- rhombohedral Mg13Al2O16 [R-3m]: a hybrid's calculation of manganese's light (HSE06 ΔSCF on r²SCAN+U's structure, scaled to measurement) Mn²⁺ emission energy 1.86 eV
- orthorhombic SrLaMg2O3F3 [Pmc2_1]: a hybrid's calculation of manganese's light (HSE06 ΔSCF on r²SCAN+U's structure, scaled to measurement) Mn²⁺ emission energy 1.78 eV